Simulation summary

Task: estimate the DFT-HSE06 result for the Mn-Ru-Ga compound MnRu₃Ga₄ (P4/mmm) (remark: doubtful).
Answer: atomic volume 14.0 Å³ per atom

Task: estimate the DFT-PBEsol result for GeSe₂ (Fdd2).
Answer: atomic volume 28.7 Å³ per atom

Task: estimate the SevenNet-0 (machine-learned potential) result for the Hf-Ni-Ag-Al compound HfNiAgAl (F4̄3m).
Answer: atomic volume 16.3 Å³ per atom

Q: What does PET-OMAD-S (machine-learned potential) give for La₄AgAuGe₄ (lanthanum silver gold germanide) (Cm)?
A: The atomic volume is 24.3 Å³ per atom.

Q: What does PET-OMat-S (machine-learned potential) give for Re₂Ba₆N₆O (R3̄) ((0001) plane strained biaxially by +1.6%)?
A: The atomic volume is 23.5 Å³ per atom.

Task: estimate the DFT-r2SCAN result for the Ni-Ag-Pd-Au compound NiAgPd₂Au₂ (P3m1).
Answer: atomic volume 15.9 Å³ per atom

Q: What does TM give for Ta₃NbO₁₀ (tantalum niobium oxide) (Cm) (pressurized to 4 GPa)?
A: The atomic volume is 13.7 Å³ per atom.

Task: estimate the vdW-DF3-opt1 result for the Ti-Pd compound Ti₃Pd₅ (P4/mmm).
Answer: atomic volume 15.2 Å³ per atom

Q: What does DFT-HSE06 give for ScAsS₄ (I4̄) (remark: doubtful: it relaxed to a cell whose proportions differ from the given one's by over 8%)?
A: The atomic volume is 27.2 Å³ per atom.

Q: What does DFT-r2SCAN give for SnIn₂Pd₃Cu₃Sb (Pm)?
A: The atomic volume is 17.9 Å³ per atom.

Q: What does DFT (LDA) give for the Fe-Ir-Ga compound FeIr₂Ga (Fm3̄m) (pressurized to 6 GPa)?
A: The atomic volume is 12.8 Å³ per atom.

Q: What does DFT-HSE06 give for the La-Ru-Pb compound La₃Ru₂Pb₃ (C2/m)?
A: The atomic volume is 26.8 Å³ per atom.

Q: What does DFT-r2SCAN give for Rb3Na3Cd6AsP5 (P31m)?
A: The atomic volume is 26.1 Å³ per atom.

Task: estimate the DFT-PBEsol result for CuWS4 (P2/c).
Answer: atomic volume 16.9 Å³ per atom

Task: estimate the DFT-PBEsol result for In₂CaPo₄ (I422).
Answer: atomic volume 34.8 Å³ per atom

Q: What does DFT-HSE06 give for Hg2Cd3Se3Te2 (Cm)?
A: The atomic volume is 31.6 Å³ per atom.

Q: What does PET-OMAD-S+D3(BJ) (machine-learned potential) give for YScAlN₃ (yttrium scandium aluminum nitride) (Imm2)?
A: The atomic volume is 11.1 Å³ per atom.

Q: What does DFT-r2SCAN give for CuGe (copper germanide) (P2₁3)?
A: The atomic volume is 14.8 Å³ per atom.

Task: estimate the BEEF-vdW result for HfNb₂P (hafnium niobium phosphide) (Cmcm).
Answer: atomic volume 17.5 Å³ per atom

Q: What does PET-OMat-S (machine-learned potential) give for the Ba-Sr-Ni compound BaSrNi₆ (R3̄m) (pressurized to 4 GPa)?
A: The atomic volume is 17.9 Å³ per atom.

Q: What does MACE-MPA-0 (machine-learned potential) give for GdTlS2 (R-3m)?
A: The atomic volume is 27.0 Å³ per atom.

Task: estimate the SevenNet-l3i5 (machine-learned potential) result for LiRu₃C (lithium ruthenium carbide) (Pm3̄m).
Answer: atomic volume 12.8 Å³ per atom

Q: What does DFT-r2SCAN give for Pd₂Ba₂SeS₃ (Ima2)?
A: The atomic volume is 26.6 Å³ per atom.

Q: What does DFT-PBEsol give for Be₃HgZn₃S₇ (beryllium mercury zinc sulfide) (R3m)?
A: The atomic volume is 17.8 Å³ per atom.

Q: What does DFT-HSE06 give for InGa4PSb4 (I-4)?
A: The atomic volume is 28.0 Å³ per atom.

Task: estimate the DFT-r2SCAN result for the Pd-Co-Sn compound PdCoSn₆ (R3̄).
Answer: atomic volume 23.7 Å³ per atom

Task: estimate the r2SCAN+D3(BJ) result for C₁₂H₄F₄Cl₂O₂ (P1̄).
Answer: atomic volume 12.3 Å³ per atom

Q: What does DFT (LDA) give for BaPt2P (I41/amd) (+1.5% biaxial strain in the (110) plane)?
A: The atomic volume is 25.4 Å³ per atom.

Q: What does DFT-PBEsol give for the Nb-Mo compound Nb₂Mo₅ (I4/mmm)?
A: The atomic volume is 15.9 Å³ per atom.

Task: estimate the SevenNet-0 (machine-learned potential) result for D023 Pd₃Mn ((001) plane strained biaxially by -4.5%).
Answer: atomic volume 14.7 Å³ per atom
When unstrained Pd3Mn (I4/mmm) is measured, the volume is 14.83 Å³/atom (diffraction).

Q: What does rMS-RPBEl give for Pd₂Ge₃ (palladium germanide) (P6₃/mmc)?
A: The atomic volume is 17.5 Å³ per atom.

Task: estimate the DFT-PBEsol result for the Ti-Cr-Ga compound Ti₂CrGa₂ (P4/mbm).
Answer: atomic volume 15.0 Å³ per atom